DFT results

HSE03 run on LaAg (Pm-3m), at the lattice parameters of MgLa finished: computed energy gap = 0.00 eV; vs lab value: unstrained LaAg (Pm-3m): band gap = 0 eV (a metal, no gap)
AM05 run on W3V (Cmcm), on the lattice of Nb3V finished: computed energy gap = 0.00 eV
HSE06 run on InCd2KSe4 (I-42m), +3% equibiaxial strain in (001), other strain components zero (remark: doubtful: it relaxed to a cell whose proportions differ from the given one's by over 8%) finished: computed energy gap = 1.43 eV
HSE06 run on PtWZr6 (I4/mmm), [110] axis strained uniaxially by -0.8% finished: computed energy gap = 0.00 eV
GLLB-SC run on ZrSi5N8 (R-3m), at the lattice parameters of ZrGe5N8 finished: computed energy gap = 2.70 eV
PBEsol run on SnCd2SiP4 (I-4), biaxial ε∥ = +1.2%, (110) plane finished: computed energy gap = 1.02 eV
HISS run on Sn2SiGe2 (R3m), at p = 4 GPa finished: computed energy gap = 0.00 eV
r²SCAN run on AlIn2Sb3 (Cm) finished: computed energy gap = 0.57 eV
GW (G₀W₀@PBEsol) run on Zn5CdS6 (P-4m2) finished: computed energy gap = 2.82 eV
TASK run on wurtzite BeO (P6_3mc), under uniaxial strain of -2.25% in the [0001] direction, other dimensions fixed finished: computed energy gap = 10.07 eV; vs lab value: unstrained BeO (P63mc): band gap = 10.4 eV
HSE06 run on SnGaAgS4 (I-4) finished: computed energy gap = 2.60 eV
evGW0@r²SCAN run on SiO2 (Pnma) finished: computed energy gap = 8.88 eV; vs lab value: SiO2 (amorphous, fused silica): band gap = 9.0 eV (298 K)
HSE06 run on RbCs3Se2 (P-4m2), at p = 0.5 GPa finished: computed energy gap = 2.63 eV
HSE06+D3(BJ) run on cinnabar (HgS) (P3_221), +1.6% equibiaxial strain in (11-20), other strain components zero finished: computed energy gap = 2.25 eV; vs lab value: unstrained HgS (P3121): band gap = 2.1 eV (red form)
r²SCAN+rVV10 run on AgCdGaSe3 (Cm) finished: computed energy gap = 0.27 eV
r²SCANh run on Ga2PAs (P3m1), +1% equibiaxial strain in (0001), other strain components zero finished: computed energy gap = 1.64 eV; vs lab value: unstrained Ga2PAs (alloy, F-43m): band gap = 2.0 eV (300 K)
r²SCAN+SOC run on SnCd3Te4 (I-42m) finished: computed energy gap = 0.92 eV
PBEsol run on hexagonal close-packed Ti, biaxial ε∥ = -2.4%, (10-10) plane finished: computed energy gap = 0.00 eV; vs lab value: unstrained Ti (P63/mmc): band gap = 0 eV (a metal, no gap)
r²SCAN+SOC run on BiHfZn (P4/nmm) finished: computed energy gap = 0.00 eV
HSE06 run on OsLiF6 (P312) finished: computed energy gap = 3.51 eV
HSE06 run on TaRuSb (F-43m), +1.2% uniaxial strain along [001] finished: computed energy gap = 1.27 eV
r²SCAN run on ZnAuPdLa (R3m) finished: computed energy gap = 0.00 eV
HSE06 run on PbZrCaSrO6 (R3), [1-100] axis strained uniaxially by -1.6% finished: computed energy gap = 3.94 eV
HISS run on Bi2Sr2O7 (Imma) finished: computed energy gap = 2.68 eV